First-principles data

According to BEEF-vdW, hexagonal LuCuSi (#194) has a theoretical energy band gap of 0.00 eV. At the HSE06 hybrid DFT level, rhombohedral LaZnGa2 (#166) shows a theoretical energy band gap of 0.00 eV. According to HSE06 hybrid DFT, cubic K2NaBi (#216) (on the lattice of K2NaSb) has a theoretical energy band gap of 0.70 eV. According to HSE06 hybrid DFT, orthorhombic Pb2Ge3SeTe4 (#44) has a theoretical energy band gap of 0.74 eV. According to PBE0, InTe (R-3m) has a theoretical energy band gap of 1.43 eV. When InTe (tetragonal TlSe-type, I4/mcm) is measured, the band gap is 0.4 eV (77 K, scanning tunnelling spectroscopy). At the B1WC level, monoclinic ordered LiTe0.5S0.5 (#8) shows a theoretical energy band gap of 1.47 eV. At the HSE06 hybrid DFT level, AlSbO4 (P3121) (on the lattice of AlAsO4) shows a theoretical energy band gap of 4.59 eV. At the HSE06 hybrid DFT level, Cu3Ni3Sn2 (Fmmm) (-1.5% biaxial strain in the (100) plane) shows a theoretical energy band gap of 0.00 eV.